First-principles data

Ba5Mn5O14 [Ama2, no. 40] by r2SCAN → bulk elastic modulus 105 GPa
Li2BiTe3 [P-1, no. 2] by r2SCAN → total magnetic moment per atom 0.00 μ_B/atom
TlCrTe2 [P-3m1, no. 164] by r2SCAN (remark: the magnetic order is undecided) → largest site-resolved magnetic moment 3.29 μB, saturation magnetisation μ_0M_s 0.00 T, Fermi-level spin polarization magnitude 0.00 %, E(lowest non-FM order) − E(FM) -1 meV per magnetic atom
L10 CoNi [P4/mmm] by r2SCAN → atomic volume 10.6 Å3/atom
MgGeF6 [R-3] by r²SCAN+rVV10 → modulus of rigidity (G) 43 GPa, Young modulus 93 GPa
Sr4V4O11 [Pm, no. 6] by HSE06 → heat of formation -2.85 eV per atom
ferrous aluminate [I4_1/amd, no. 141] by r²SCAN+U → mass density 4.26 g/cc, energy above the convex hull of competing phases -7 meV per atom [expt.: FeAl2O4 (hercynite, Fd-3m): density 4.32 g/cm³]
Na2CaI4 [Cmmm, no. 65], (100)-oriented surface by r²SCAN+rVV10 → specific surface energy 0.26 J m⁻²
calcium molybdenum oxide [F-43m, no. 216] by HSE06 → calculated electronic band gap 6.05 eV [expt.: CaMoO4 (tetragonal scheelite, I41/a): band gap 4.5 eV (single crystal, optical absorption)]
elemental silicon, spin-restricted by r²SCAN+rVV10 → mass density 2.32 g/cc, cohesive energy of the solid 4.82 eV per atom [expt.: Si (Fd-3m): density 2.33 g/cm³ (bulk); Si (diamond, Fd-3m): cohesive energy 4.66 eV per atom (0 K)]
Ti2ZnGa3 [Cmmm, no. 65] by linear response in r²SCAN → EPC constant λ calculated with r2SCAN 0.25
CaPt2Si [P6_222, no. 180], (10-11)-oriented surface by r2SCAN → WF 3.26 eV